DFT results

| crystal | space group | case | theory | remark | result | experimental value |
|---|---|---|---|---|---|---|
| RbLiF2 | C2/c | - | HSE06@PBE | - | calculated band-gap energy 8.64 eV | - |
| CoPd3Ni2 | C2/m | -4.5% uniaxial strain along [001] | LDA | - | volume per atom 12.2 Å³ per atom | - |
| TiWSi4 | Amm2 | -2.4% biaxial strain in the (001) plane | PBEsol | - | density of states N(E) averaged over approximately EF ± 0.2 eV 0.578 states/eV per atom; average in-plane stress (tensile positive) -6.513 GPa | - |
| GeBi₂Te₄ | - | two-dimensional structure | LDA | - | me* 0.10 m_e | - |
| orthorhombic barium zinc fluoride (BaZnF₄) | Cmc2₁, no. 36 | - | r2SCAN | - | d_max from Ba to its first coordination shell 3.001 angstrom | - |
| CdZnTiSe4 | I-4 | +3% biaxial strain in the (001) plane | GLLB-SC | - | directional harmonic mean hole mass ⟨1/mh*⟩⁻¹ 1.249 m_e | - |
| monoclinic TaNb₅N₆ | Cm, no. 8 | -1.5% isotropic strain within the (001) plane | PBEsol | - | density of states N(E) averaged over approximately EF ± 0.4 eV 0.209 states/eV per atom | - |
| trigonal Zn₂SSe | P3m1, no. 156 | +0.75% isotropic strain within the (0001) plane | r2SCAN | - | volume per atom 21.4 Å³ per atom | - |
| tetragonal YSc₄AlN₆ | P4mm, no. 99 | - | PBEsol | doubtful: the average over energy may be far from the value at the Fermi level itself, and can even change the other way | density of states N(E) averaged over approximately EF ± 0.4 eV 0.036 states/eV per atom | - |
| zinc blende aluminum monophosphide | - | +0.75% isotropic strain within the (001) plane | PBE | - | theoretical density 2.288 g/cm^3; ⟨dNN⟩ 2.391 angstrom; minimum distance from Al to its nearest neighbors 2.391 angstrom; d_max from Al to its first coordination shell 2.391 angstrom; out-of-plane strain normal to (001) -0.735 % | unstrained AlP (zincblende, F-43m): density = 2.42 g/cm³ (298 K) |
| rhombohedral Al₂AsSb | R3m, no. 160 | biaxially strained by +1% in the (0001) plane, cell otherwise fixed | WC | - | calculated band-gap energy 0.32 eV | - |
| gallium monophosphide (GaP) | - | - | PBEsol | - | calculated band-gap energy 1.50 eV | band gap = 2.25 eV (zincblende, indirect) |
| CaSrZr2O6 | P4/mmm | - | PBEsol | doubtful | directional harmonic mean hole mass ⟨1/mh*⟩⁻¹ 1.246 m_e | - |
| Mn2CO | P-6m2 | - | PBE | - | volume per atom 9.5 Å³ per atom | - |
| trigonal In₂GaSb₃ | P3m1, no. 156 | - | PBEsol | - | volume per atom 32.6 Å³ per atom | - |
| monoclinic HfTi₃Si₄ | Pm, no. 6 | +2% isotropic strain within the (001) plane | optB86b-vdW | - | density of states N(E) averaged over approximately EF ± 0.2 eV 0.312 states/eV per atom | - |
| Na2H3CO4F | P21/m | +1% biaxial strain in the (010) plane | PBEsol | - | elastic strain energy 0.541 meV atom⁻¹; average in-plane stress (tensile positive) 1.081 GPa | - |
| trigonal SiGe₇ | P3m1, no. 156 | - | GFN1-xTB (tight binding) | - | single-crystal elastic constant C44 28.90 GPa | - |
| orthorhombic VW₂NbS₈ | Pmm2, no. 25 | +2% axial strain along [100] at fixed cross-section | PBE+D3(BJ) | - | net magnetic moment μ 0.12 μ_B/atom | - |
| zinc-blende SiGe | F-43m | +1.2% biaxial strain in the (110) plane | PBE | - | elastic strain energy 3.409 meV atom⁻¹; average in-plane stress (tensile positive) 2.026 GPa | - |
| wakefieldite (yttrium vanadate) | - | - | PBE+U | - | net magnetic moment μ 0.00 μ_B/atom | - |
| rhombohedral LaV₅O₁₂ | R3̄m, no. 166 | - | PBE+U | - | volume per atom 13.0 Å³ per atom | - |
| tetragonal BeCdSi₂P₄ | I4̄, no. 82 | external pressure of 4 GPa | LAK | - | directional harmonic mean hole mass ⟨1/mh*⟩⁻¹ 0.343 m_e | - |
| cubic cadmium(II) selenide | F4̄3m, no. 216 | - | PBEsol | - | theoretical density 5.626 g/cm^3; ⟨dNN⟩ 2.637 angstrom; lattice parameter a 6.091 angstrom; mean distance between the cadmium site and the 4 closest atoms 2.637 angstrom | density = 5.66 g/cm³ (zinc blende), a = 6.04 Å (zincblende) |
| magnesite (magnesium carbonate) | R3̄c, no. 167 | +3% isotropic strain within the (0001) plane | PBE | - | out-of-plane strain normal to (0001) -2.069 % | - |
| tetragonal TiWRu₂ | P4/mmm, no. 123 | - | PBE | - | formation energy -0.28 eV/atom | - |
| orthorhombic LaNiCdSi | Cmmm, no. 65 | - | SevenNet-0 (machine-learned potential) | - | G_Hill 24.03 GPa; E_Hill 65.33 GPa | - |
| monoclinic IrPtPd₂Si₄ | Pm, no. 6 | - | BLYP | - | volume per atom 16.1 Å³ per atom | - |
| cubic trilithium antimonide | - | biaxially strained by +2.4% in the (111) plane, cell otherwise fixed | GW (G0W0@PBEsol) | - | calculated minimum vertical band gap 2.626 eV | Li3Sb (Fm-3m): smallest direct gap = 3.1 eV (film, optical) |
| tetragonal copper indium selenide (CuInSe₂) | I4₁/amd, no. 141 | - | PBEsol | - | density of states N(E) averaged over approximately EF ± 0.2 eV 0.497 states/eV per atom; E − E(I4̄2d) 159.1 meV atom⁻¹ | - |
| SnGeSi2O8 | Pmmm | - | PBEsol | - | εs 19.5 | - |
| tetragonal MgSnS₂ | P4mm, no. 99 | at the lattice parameters of CdSnS₂ | PBEsol | - | calculated band-gap energy 0.00 eV | - |